First-principles data

Li7P5 (space group Cm) was studied in LAK, where its calculated density equals 1.74 g/cc and its energy relative to competing phases equals 41 meV per atom.
Within r²SCAN, TiFeCoGa (space group F-43m) is found to have an E_f of -0.4 eV/atom.
Within r²SCAN+rVV10, Pb2GeCl6 (space group P31m) is found to have a volume per atom of 25 Å³ per atom.
Within r²SCAN, La3Ga (space group P63/mmc) is found to have a theoretical band-gap energy of 0.0 eV. Experimentally, La3Ga (Cu3Au type, Pm-3m) has a band gap of 0 eV (a metal, no gap).
KSmS2 (space group R-3m) was studied in r²SCAN+rVV10, where its E_f equals -2.2 eV/atom.
Eu2CoH6Cl (space group R-3m) was studied in r²SCAN, where its calculated density equals 5.22 g/cc and its cohesive energy equals 3.27 eV/atom.
RbKFe2O4 (space group C2221) (transition: Curie) was studied in r²SCAN fit to orders, Monte Carlo, where its Curie point from a fit to magnetic orderings equals 1148 K.
Within PBE, indium(III) fluoride (InF3) (space group Fd-3m) is found to have a net spin moment of 0.0 μ_B/atom.
Within r²SCAN+U, BaCrO3(TeO3) (space group P2_1) is found to have a calculated density of 4.44 g/cc and an energy relative to competing phases of 174 meV per atom.
Within HSE06, Sn3Ge2Br8 (space group P3m1) is found to have a theoretical band-gap energy of 0.4 eV.
Within r²SCAN+rVV10, Rb2Pt (space group Fm-3m) is found to have a calculated density of 5.19 g/cc and a cohesive energy of 2.55 eV/atom.
Within r²SCAN, Nb2Ni3ZnSn3 (space group I-4m2) is found to have a net spin moment of 0.0 μ_B/atom.
Within r²SCAN, Cs2PbTa2O7 (space group R-3m) is found to have a calculated density of 5.20 g/cc, an energy relative to competing phases of 146 meV per atom and a cohesive energy of 5.78 eV/atom.
Within r²SCAN+rVV10, PoTeSe (space group R3m) is found to have an exfoliation energy normalised by in-plane area of 18.8 meV Å⁻².
Within r²SCAN+U, iron trifluoride (FeF3) (space group Imma) is found to have a net spin moment of 0.0 μ_B/atom.
Within r²SCAN+rVV10, Mg2BeN2 (space group I4/mmm) is found to have an E_f of -1.0 eV/atom.
Within r²SCAN+U, cubic Rb2KFeF6 is found to have an E_f of -2.9 eV/atom.
Within HSE06, PbHgO2 (space group C2/c) is found to have a theoretical E_g (direct) of 2.71 eV.
Within HSE06+D3, Mn2CrHf2N5 (space group R3m) is found to have a volume per atom of 11 Å³ per atom.
MnCr2I6 (space group Pnnm) was studied in a test of r²SCAN+U+rVV10's magnetic order (no splitting calculated), where its mean altermagnetic spin-splitting energy calculated with the HSE06 hybrid functional equals 0.000 eV.
KBiTi2O6 (space group Amm2) was studied in r²SCAN+rVV10, where its volume per atom equals 12 Å³ per atom.
CrVO3 (space group R-3) was studied in PBE, where its calculated density equals 5.08 g/cc, its energy relative to competing phases equals 14 meV per atom, its cohesive energy equals 5.89 eV/atom and its DOS(E_F) equals 0.38 per eV per atom.
Within r²SCAN, NaRu2P2 (space group I4/mmm) is found to have a calculated density of 6.15 g/cc, an energy relative to competing phases of -39 meV per atom, a cohesive energy of 4.79 eV/atom and a DOS(E_F) of 0.47 per eV per atom.
vanadium(IV) oxychloride (VOCl2) (space group Imm2) was studied in constrained RPA (on PBEsol's bands without spin), where its Hubbard parameter U of the frontier d bands in the constrained random-phase approximation equals 3.6 eV, its J_H (cRPA, frontier d bands) equals 0.34 eV, its cRPA U/W ratio of the frontier d bands equals 0.79 and its energy cost of moving an electron between two ions divided by the hopping broadening of its orbitals equals 2.32.
Within r²SCAN+rVV10, Cr3TeI3Br4 (space group P3m1) is found to have a volume per atom of 29 Å³ per atom.
Within r²SCAN+rVV10, antimony(III) sulfide (Sb2S3) (space group C2/m) is found to have a volume per atom of 25 Å³ per atom. In experiments on Sb2S3 (Pnma), the volume is 24.37 Å³/atom (diffraction).
CaPtCd2 (space group Cmcm) was studied in r²SCAN, where its calculated density equals 8.60 g/cc, its energy relative to competing phases equals -20 meV per atom, its cohesive energy equals 3.10 eV/atom and its DOS(E_F) equals 0.48 per eV per atom.
Within r²SCAN, Cu2ZnGa2S5 (space group C2) is found to have a calculated density of 4.35 g/cc, an energy relative to competing phases of 4 meV per atom and a cohesive energy of 3.73 eV/atom.
Within PBEsol, Ni5Be3 (space group P4/mmm) is found to have a volume per atom of 9 Å³ per atom.
Sr2Fe2OSe2F2 (space group I4/mmm) was studied in r²SCAN, where its volume per atom equals 17 Å³ per atom.
sulvanite-type copper tantalum selenide was studied in r²SCANh, where its theoretical band-gap energy equals 2.4 eV. In the lab, it shows a band gap of 2.36 eV (powder, optical measurement).
Within PBEsol, Ti2Sb (space group P6_3/mmc) is found to have a theoretical band-gap energy of 0.0 eV.